DFT results

Q: What does LDA give for WVSTe₃ (space group P3m1) (remark: doubtful: the smearing may have much effect on the result)?
A: The net magnetic moment is 0.1 μB per atom.

Q: What does HSE06 give for MoTlOF2 (space group P4/mmm) (P4/mmm order) (remark: doubtful: the k-mesh, or the interpolation on it, may be too coarse)?
A: The net magnetic moment is 0.1 μB per atom.

Task: estimate the TASK result for FeCoIn (space group P3m1).
Answer: net magnetic moment 1.4 μB per atom

Task: estimate the OFR2 result for L12 Fe₃Ga (+1% axial strain in the [110] direction).
Answer: net magnetic moment 1.8 μB per atom

Task: estimate the optPBE-vdW result for MoBr₄ (space group C2/m) (uniaxial strain ∥ [001]: +1.6%, transverse dimensions constant).
Answer: net magnetic moment 0.2 μB per atom

Q: What does PBEsol give for MnFe8Pd2Ni (space group Pmm2) (+2.4% uniaxial strain along [001]) (remark: doubtful)?
A: The net magnetic moment is 1.3 μB per atom.

Task: estimate the PBEsol+SOC result for NpMn₂ (space group Fd3̄m) (remark: doubtful: the run may have ended in a false, metastable or unconverged electronic or spin state).
Answer: net magnetic moment 0.3 μB per atom
In the lab, NpMn2 (cubic Laves phase (MgCu2 type), Fd-3m) shows a saturation moment per atom of 0.13 μB (magnetization).

Q: What does M06-SX give for K2BaIrO4 (space group I-4m2) (+2% biaxial strain in the (001) plane)?
A: The net magnetic moment is 0.0 μB per atom.

Task: estimate the v2-sregTM result for cubic perovskite AgNiF₃.
Answer: net magnetic moment 0.0 μB per atom

Task: estimate the PBEsol result for MnGe (space group P2₁3) ((111) in-plane biaxial strain of -2%).
Answer: net magnetic moment 0.8 μB per atom
In the lab, unstrained MnGe (cubic B20 (FeSi type), P213) shows a saturation moment per atom of 1 μB (ceramic, high-field magnetisation).

Task: estimate the r2SCAN+SOC result for V₂CoNi₂Si₄ (space group P3m1).
Answer: net magnetic moment 0.2 μB per atom

Task: estimate the optB86b-vdW result for InMnVBr₆ (space group P312).
Answer: net magnetic moment 0.8 μB per atom

Task: estimate the LDA result for Fe₆SiC₂F₆ (space group P3̄1m) (in the Ti₆SiC₂F₆ lattice).
Answer: net magnetic moment 1.1 μB per atom

Task: estimate the PBEsol result for Ru₃Ni₂ (space group R3̄m).
Answer: net magnetic moment 0.2 μB per atom

Q: What does r2SCAN give for CaFe3O4 (space group Pm-3m) (spins 120° order)?
A: The net magnetic moment is 0.0 μB per atom.

Q: What does rev-vdW-DF2 give for CoIr₅Si₃ (space group I4̄m2) (remark: doubtful)?
A: The net magnetic moment is 0.0 μB per atom.

Task: estimate the LAK result for Cs₃FeSe₄ (space group I4/mmm) (remark: not the ground state).
Answer: net magnetic moment 0.6 μB per atom

Task: estimate the PBEsol result for Zr₂Ti₃Cr (space group R3̄m).
Answer: net magnetic moment 0.2 μB per atom

Task: estimate the BEEF-vdW result for CoAgCu₃ (space group R3m) ((0001) in-plane biaxial strain of -1%).
Answer: net magnetic moment 0.3 μB per atom

Task: estimate the HSE06 result for Mn2NiMoO6 (space group R3) (at 4 GPa) (remark: doubtful).
Answer: net magnetic moment 0.8 μB per atom

Q: What does r2SCAN give for MoFeGa (space group Imm2) (spin-parallel state)?
A: The net magnetic moment is 0.6 μB per atom.

Task: estimate the PBEsol result for Co₂Ag₃Al₃ (space group P4/mmm).
Answer: net magnetic moment 0.1 μB per atom

Q: What does HSE06 give for ScVNO (space group P4/mmm) (in the LuVNO lattice)?
A: The net magnetic moment is 0.0 μB per atom.

Task: estimate the HSEsol result for In₂MnZnF₆ (space group Fm3̄m) (-1% axial strain in the [110] direction).
Answer: net magnetic moment 0.5 μB per atom

Q: What does r2SCAN give for AlCo₃Ag (space group R3m)?
A: The net magnetic moment is 1.0 μB per atom.

Q: What does r2SCAN give for Ta2FeCo2 (space group Immm) (on the lattice of Zr2FeCo2)?
A: The net magnetic moment is 0.8 μB per atom.

Q: What does r2SCAN+SOC give for LaMnGe (space group P4/nmm) (+1% axial strain in the [001] direction)?
A: The net magnetic moment is 1.0 μB per atom.

Task: estimate the r2SCAN result for SrMnP (space group P4/nmm) (under 4.5 GPa pressure).
Answer: net magnetic moment 0.6 μB per atom

Task: estimate the PBEsol result for RuAgF6 (space group R-3) (+2.4% uniaxial strain along [0001]).
Answer: net magnetic moment 0.4 μB per atom

Q: What does r2SCAN+D3(BJ) give for KMnAs (space group P4/nmm) (in the BaMnAs lattice)?
A: The net magnetic moment is 1.1 μB per atom.

Task: estimate the r2SCAN result for NiPtPdCu (space group F4̄3m).
Answer: net magnetic moment 0.4 μB per atom

Task: estimate the LDA result for Cs2KVCl6 (space group Fm-3m).
Answer: net magnetic moment 0.2 μB per atom